In3GaP4 (R3m, #160) was studied in PBEsol, where its reciprocal of the direction-averaged inverse hole effective mass equals 0.135 mₑ.
WMoS2Se2 (P-6m2) (-1% biaxial strain in the (0001) plane) was studied in GW (G0W0@PBE), where its calculated VBM–CBM gap equals 1.26 eV. In experiments on WMoS2Se2 (alloy, P63/mmc), the optical gap is 1.74 eV (nanostructure, UV-Vis absorbance).
B2 TiCo (Pm-3m, #221) was studied in MACE-MPA-0 (machine-learned potential), where its V/N equals 13.3 Å3/atom.
Within r2SCAN, InSc2AlN4 (P-4m2, #115) ((001) in-plane biaxial strain of +1.5%, no out-of-plane cell relaxation) (remark: doubtful) is found to have a reciprocal of the direction-averaged inverse hole effective mass of 8.773 mₑ.
Within PET-OMat-S (machine-learned potential), Zn2STe (P-4m2) is found to have a V/N of 24.7 Å3/atom.
Within HSE06@PBE, Pb2HfZrO6 (R3m, #160) (remark: doubtful: the step to a band edge, which was taken from another method's bands, may not hold here) is found to have a calculated VBM–CBM gap of 4.50 eV.
NbMoSe2S2 (P3m1, #156) (P3m1-type order, 20% pairs of dissimilar atoms) was studied in r2SCAN+D3(BJ)-ATM+SOC (remark: doubtful: it includes the strain energy of another functional's geometry), where its ΔE_f equals -1.00 eV atom⁻¹.
Within PET-OMat-S (machine-learned potential), HfNb6N7 (R-3m, #166) is found to have an elastic stiffness c44 of 158.8 GPa, a Hill-averaged Poisson ratio of 0.342, a polycrystalline longitudinal sound velocity of 6.661 km/s, a v_t (polycrystal) of 3.267 km/s and a Debye temperature derived from elastic moduli of 488.8 K.
Within PBE, In3AlO6 (R3, #146) (remark: doubtful) is found to have a reciprocal of the direction-averaged inverse hole effective mass of 2.951 mₑ.
CuCrO2 (C2/m, #12) was studied in PET-OMat-S (machine-learned potential) (remark: doubtful), where its V/N equals 11.5 Å3/atom. In the lab, CuCrO2 (R-3m) shows a volume of 10.91 Å³/atom (diffraction).
Within rVV10, SnGe7SSe7 (Pm, #6) is found to have a reciprocal of the direction-averaged inverse hole effective mass of 0.437 mₑ.
Within PBE+rVV10L, SnZrWSe6 (P3m1, #156) is found to have a DOS within ~0.2 eV of E_F of 0.232 states/eV per atom.
Within AM05, hexagonal GaP (remark: doubtful: it includes the strain energy of another functional's geometry) is found to have a relative energy vs. the R-3m polymorph of -118.8 meV atom⁻¹.
MgHgZn3S5 (R3m, #160) was studied in PET-MAD-S 1.6 (machine-learned potential), where its Voigt–Reuss–Hill shear modulus equals 24.78 GPa, its VRH Young's modulus equals 66.09 GPa, its elastic stiffness c11 equals 98.61 GPa, its elastic stiffness c12 equals 50.77 GPa, its elastic stiffness c13 equals 43.47 GPa and its elastic stiffness c33 equals 124.3 GPa.
Within revPBE, CsCd4As3 (P4/mmm, #123) is found to have a V/N of 29.1 Å3/atom. Experiment gives it a volume of 27.29 Å³/atom (200 K, diffraction).
Within PET-OMat-S (machine-learned potential), Ru4GeSi3 (R3) is found to have a V/N of 13.6 Å3/atom.